First-principles data

Within DFT-PBE, ScCrHfO5 (Cc) is found to have a volume per atom of 12 Å³ per atom. Within DFT-r2SCAN, BaO (R3m, rhombohedral) is found to have a density of 6.17 g/cm^3, a formation energy with respect to competing phases of 26 meV per atom and an E_coh per atom of 5.17 eV atom⁻¹. Measurements on BaO (Fm-3m) find a cohesive energy of 233.3 kcal/mol (experimental atomization energy per formula unit). Measurements on BaO (cubic, Fm-3m) find a density of 5.992 g/cm³ (single crystal, 298 K). Within r²SCAN+rVV10, CsTaOF4 (P4/m, tetragonal) is found to have a calculated minimum direct energy gap of 5.12 eV. Within DFT-r2SCAN, Na2WO4 (Fd-3m) is found to have a density of 5.20 g/cm^3, a formation energy with respect to competing phases of -78 meV per atom and an E_coh per atom of 5.41 eV atom⁻¹. BaSrI3 (Cmc21, orthorhombic) was studied in r²SCAN+rVV10, where its calculated minimum direct energy gap equals 0.71 eV. Within r²SCAN+U, LiCoSbO4 (P21/m, monoclinic) is found to have a calculated minimum direct energy gap of 2.30 eV. NaLa2PS2 (P-3m1, trigonal) (compare: mixture) was studied in LDA against the same mixture, where its ΔE_LDA vs. competing-phase mixture equals 4 meV per atom. Within DFT-r2SCAN, Fe3AlO6 (Ima2, orthorhombic) is found to have a ΔE_f of -2.0 eV atom⁻¹. Ti4MoAs4 (I4/m) was studied in DFT-r2SCAN, where its density equals 5.81 g/cm^3, its E_coh per atom equals 4.84 eV atom⁻¹ and its density of states at the Fermi energy equals 0.65 per eV per atom. Within DFT-PBE, UW4C4 (I4/m) is found to have a magnetic moment per atom of 0.1 μB per atom. LiMgNiF6 (Cmm2, orthorhombic) was studied in r²SCAN+U (remark: the magnetic order is undecided), where its magnetic moment per atom equals 0.0 μB per atom. Within DFT (LDA), VCr2C2 (Cmcm) (compare: mixture) is found to have a LDA equilibrium volume of 8.75 Å³ per atom, a LDA-calculated formation enthalpy ΔH_f at 0 K of -0.295 eV atom⁻¹ and a LDA max. site moment of 0.00 Bohr magnetons. Experiment gives it a volume of 9.27 Å³/atom (diffraction).